When ordered Ta₀.₅Nb₀.₅Bi in Imm2, #44 is calculated with PBE, the mass density is 12.35 g/cm3, the mean nearest-neighbor separation is 2.885 Å, the lattice parameter a is 3.808 Å, the b-axis lattice constant is 3.881 Å, the cell length c is 12.58 Å and the mean distance between the bismuth site and the 6 closest atoms is 2.892 Å.

When Se in P3121 is calculated with LDA, the mass density is 5.745 g/cm3, the mean nearest-neighbor separation is 2.447 Å, the lattice parameter a is 3.928 Å, the cell length c is 5.124 Å and the mean distance between the selenium site and the 2 closest atoms is 2.447 Å. As measured, it has a = 4.3, c = 4.89 Å (diffraction). As measured, Se (phase not stated) has a density of 4.79 g/cm³ (one of several solid forms).

When rutile VO₂ in P4₂/mnm, #136 is calculated with PBEsol (remark: doubtful), the mass density is 4.804 g/cm3, the mean nearest-neighbor separation is 1.897 Å, the lattice parameter a is 4.571 Å, the cell length c is 2.745 Å and the mean distance between the vanadium site and the 6 closest atoms is 1.905 Å. In the lab, VO2 (P42/mnm) shows a density of 4.65 g/cm³ (C4 (rutile type)) and a = 4.554, c = 2.856 Å (rutile, high-temperature metallic phase).

We ran PBE on the scandium manganese iron oxide Sc₂MnFeO₆ in R3, #146 (remark: not the ground state) and found that its mass density is 4.534 g/cm3, its mean nearest-neighbor separation is 1.983 Å, its lattice parameter a is 5.191 Å, its cell length c is 13.97 Å and its mean distance between the scandium site and the 6 closest atoms is 2.136 Å.

We ran PBEsol on the cesium telluride Cs₂Te in Fm-3m, #225 and found that its mass density is 3.849 g/cm3, its mean nearest-neighbor separation is 3.806 Å, its lattice parameter a is 8.789 Å and its minimum pair distance r_min around Cs sites is 3.806 Å. Measurements on Cs2Te (Pnma) find a density of 4.3 g/cm³ (pycnometric).

When zinc-blende HgTe is calculated with PBEsol, the mass density is 7.874 g/cm3, the mean nearest-neighbor separation is 2.822 Å, the lattice parameter a is 6.518 Å and the mean distance between the tellurium site and the 4 closest atoms is 2.822 Å. When HgTe (F-43m) is measured, the density is 8.079 g/cm³ (single crystal, 290 K) and a = 6.44 Å (sphalerite).

When the scandium yttrium aluminum nitride Sc₂Y₂AlN₅ in R3m, #160 is calculated with PBEsol, the mass density is 5.115 g/cm3, the mean nearest-neighbor separation is 2.252 Å, the lattice parameter a is 3.232 Å, the cell length c is 39.28 Å and the mean distance between the yttrium site and the 6 closest atoms is 2.357 Å.

We ran PBE on ordered ScTa₀.₅Nb₀.₅N₂ in P-6m2, #187 (P-6m2-ordered, unlike-pair fraction 20%) and found that its mass density is 7.897 g/cm3, its mean nearest-neighbor separation is 2.203 Å, its lattice parameter a is 3.090 Å and its cell length c is 21.35 Å.

When rutile MoO₂ (initialized in the P21/c phase) is calculated with PBE, the mass density is 6.087 g/cm3, the mean nearest-neighbor separation is 2.013 Å, the lattice parameter a is 4.671 Å, the cell length c is 3.200 Å and the minimum pair distance r_min around Mo sites is 2.013 Å. When it is measured, a = 4.847, c = 2.814 Å (diffraction). When MoO2 (distorted rutile, P21/c) is measured, the density is 6.47 g/cm³.

When the platinum palladium telluride PtPdTe₄ in P2₁/c, #14 is calculated with rev-vdW-DF2, the mass density is 9.157 g/cm3, the mean nearest-neighbor separation is 2.732 Å, the lattice parameter a is 6.654 Å, the b-axis lattice constant is 6.631 Å, the cell length c is 6.675 Å and the cell angle beta (conventional cell) is 90.87 deg.

When Rb2WCl6 in Fm-3m is calculated with PBE, the mass density is 3.567 g/cm3, the mean nearest-neighbor separation is 2.657 Å and the mean distance between the tungsten site and the 6 closest atoms is 2.386 Å.

We ran PBEsol on the cobalt zinc sulfide CoZnS₂ in Cm, #8 and found that its mass density is 4.471 g/cm3, its mean nearest-neighbor separation is 2.220 Å, its lattice parameter a is 6.254 Å, its b-axis lattice constant is 3.652 Å, its cell length c is 6.129 Å and its cell angle beta (conventional cell) is 90.42 deg.